Compound; Symmetry; Case; measured; Method; Atomic volume [Å3/atom]
Cs3ScICl5; C2/c; -; -; r2SCAN+rVV10; 34.9
DyCuSi3 (dysprosium copper silicide); I4mm; -; -; r2SCAN; 16.5
NpOSe; P4/nmm; -; volume = 17.31 Å³/atom (100 K, diffraction); r2SCAN; 17.7
CsRbCu4O3 (cesium rubidium copper oxide); C2/m; no spin; -; r2SCAN+rVV10; 20.7